Computed values

Li3CuCl4 [R3m] | GGA-PBEsol | hole mass (harmonic mean over directions): 1.410 m_e | shear modulus (Hill average): 8.66 GPa | Young's modulus (Hill average): 23.86 GPa | elastic constant C11: 49.81 GPa | elastic constant C12: 28.72 GPa
Ga$_2$SeTe$_2$ [Imm2] | GLLB-SC | hole mass (harmonic mean over directions): 0.417 m_e
Ca$_2$Ge$_3$O$_8$ [C2/m] | GGA-PBEsol (remark: doubtful) | hole mass (harmonic mean over directions): 2.415 m_e
aluminium(II) oxide [Imm2] | vdW-DF2 | hole mass (harmonic mean over directions): 1.425 m_e
Sn$_2$SSe, 2D form | GGA-PBEsol | hole mass (harmonic mean over directions): 0.142 m_e
AgInSiSe$_4$ [I$\bar{4}$] | GGA-PBEsol | hole mass (harmonic mean over directions): 0.349 m_e | shear modulus (Hill average): 19.26 GPa | Young's modulus (Hill average): 48.85 GPa | elastic constant C11: 52.17 GPa | elastic constant C12: 27.52 GPa
Hf$_3$SnS$_5$Se$_3$ [P3m1] | r2SCAN+D3(BJ) | hole mass (harmonic mean over directions): 0.586 m_e
β-stannous selenide, biaxial ε$_∥$ = -1.5%, (001) plane | rVV10 | hole mass (harmonic mean over directions): 0.085 m_e | energy relative to the unstrained cell: 2.386 meV/atom | mean in-plane stress, positive in tension: -0.925 GPa; vs measured: unstrained SnSe (Pnma): hole mass = 0.35 m_e (photoemission)